First-principles data

With PBE+D3(BJ), we obtain for a sheet of Sn3S4Se2 (+0.75% uniaxial strain in its plane, at right angles to a shortest lattice vector) an ionization energy of 6.12 eV.
Calculations on trigonal Ba3Si6N4O9 [P3] (ε_biax = -1.5% in the (0001) plane) with SevenNet-l3i5 (machine-learned potential) yield a strain energy per atom of 4.502 meV atom⁻¹ and a mean in-plane normal stress in the tension-positive convention of -3.250 GPa.
With DFT (r2SCAN), we obtain for tetragonal ordered CdS0.5Te0.5 [P-4m2] (ε_biax = +1.5% in the (110) plane) a computed minimum direct band gap of 0.830 eV.
With HSE06@PBE, we obtain for rhombohedral ordered Mg0.5Zn0.5O [R-3m] (ε_biax = +2% in the (0001) plane) a computed minimum direct band gap of 4.210 eV. Experimentally, Mg0.5Zn0.5O (alloy, P63mc) has a band gap of 4.5 eV (film).
Calculations on CuO [P4/nmm] (on the lattice of SnO) with DFT (LDA) yield a density of states N(E) averaged over approximately EF ± 0.4 eV of 0.432 states/eV per atom.
With DFT (r2SCAN), we obtain for monoclinic TiWTaC3 [C2/c] a computed band-gap energy of 0.00 eV.
Calculations on a sheet of ZnAl2O4 with DFT-PBEsol yield a nearest-neighbor distance averaged over all atoms of 1.796 Å, a distance between the outermost atomic planes of 6.896 Å, a unit-cell parameter a of 3.010 Å and an average distance from the O site to its first coordination shell of 1.803 Å.
Calculations on marcasite-type RuSb2 [Pnnm] (ε_biax = +1.2% in the (001) plane) with vdW-DF-C09 yield a strain energy per atom of 6.286 meV atom⁻¹ and a mean in-plane normal stress in the tension-positive convention of 3.753 GPa.
With DFT-PBEsol, we obtain for monoclinic ordered Cd0.5Zn0.5Se [Cm] (ε_biax = -1.6% in the (001) plane) a computed minimum direct band gap of 0.749 eV. As measured, unstrained Cd0.5Zn0.5Se (alloy, F-43m) has a band gap of 2.1 eV (experimental value quoted from Adachi's 2009 compilation).
Calculations on monoclinic ordered Si1.5Ge0.5C [Cm] (ε_biax = +1.5% in the (001) plane) with GFN1-xTB (tight binding) yield a computed band-gap energy of 0.76 eV.
With DFT-PBEsol, we obtain for a two-dimensional structure of ordered W0.5Mo0.5O3 (+1.6% in-plane biaxial strain) a nearest-neighbor distance averaged over all atoms of 1.812 Å, a distance between the outermost atomic planes of 6.263 Å, a smallest first-neighbour distance of tungsten of 1.698 Å and a longest center-to-vertex distance in the W coordination polyhedron of 1.958 Å.
Calculations on In2GaAl2P5 [Cm] with mBJ yield a computed minimum direct band gap of 2.367 eV.
With PBE+U, we obtain for MnAl2Te4 [I-42m] (+5.4% shear strain between [001] and [100]) a max. atomic spin moment ms of 4.497 μB.
With DFT-PBE, we obtain for monoclinic Ga2Al2SbAs3 [Cm] (ε_biax = +2.25% in the (010) plane) a unit-cell parameter a of 14.04 Å, a unit-cell parameter b of 4.098 Å, a lattice parameter c of 7.335 Å, a ρ of 4.314 g/cc, a nearest-neighbor distance averaged over all atoms of 2.535 Å and a smallest first-neighbour distance of gallium of 2.508 Å.
Calculations on trigonal Cd8SSe4Te3 [P3m1] (ε_biax = +0.5% in the (0001) plane) with PET-OMAD-S (machine-learned potential) yield a strain energy per atom of 0.356 meV atom⁻¹ and a mean in-plane normal stress in the tension-positive convention of 0.381 GPa.
Calculations on hexagonal ScTaNO [P-6m2] (using the ScTaCO cell parameters) with DFT-PBEsol yield a density of states N(E) averaged over approximately EF ± 0.2 eV of 0.659 states/eV per atom.